DFT results

| Formula | Space group | System | Theory | Result | observed |
|---|---|---|---|---|---|
| alpha-Al4SiC4 | - | -1% biaxial strain parallel to (0001) | r2SCAN-L | computed minimum direct band gap 1.992 eV | unstrained Al4SiC4 (hexagonal wurtzite-type Al4SiC4, P63mc): smallest direct gap 3.2 eV (phase modulated spectroscopic ellipsometry) |
| Ag5Li3 | P4/mmm | +1% biaxial strain in the (110) plane, other dimensions held | DFT-r2SCAN | mean nearest-neighbor separation 2.844 Å; minimum first-shell distance around Ag 2.781 Å; d_max from Ag to its first coordination shell 2.930 Å | - |
| Mg2NiGaO6 | R3 | -0.5% biaxial strain parallel to (0001) | DFT-r2SCAN | D(E) averaged from about 0.2 eV below to about 0.2 eV above E_F 0.505 states/eV per atom; spin polarization ratio near the Fermi energy -96.61 %; maximum spin magnetic moment on a single atom 0.169 μB; elastic strain energy 0.655 meV per atom; average in-plane stress (tensile positive) -1.686 GPa | - |
| TeO2 | C2/c | shear strain of +3% between the [100] and [010] directions | rev-vdW-DF2 | average electron effective mass 0.45 mₑ | - |